Simulation summary

compound	space group	method	result	measured
SrSiO3	P212121	DFT (PBEsol)	bulk modulus 61 GPa	SrSiO3 (Pm-3m): bulk modulus = 211 GPa (diamond-anvil cell P-V data)
Re2MoS5Te	No. 8	r2SCAN+D3(BJ)	density of states within about 0.4 eV of the Fermi level 0.391 states/eV per atom; highest zone-centre vibration of the computed cell 407.8 cm⁻¹	-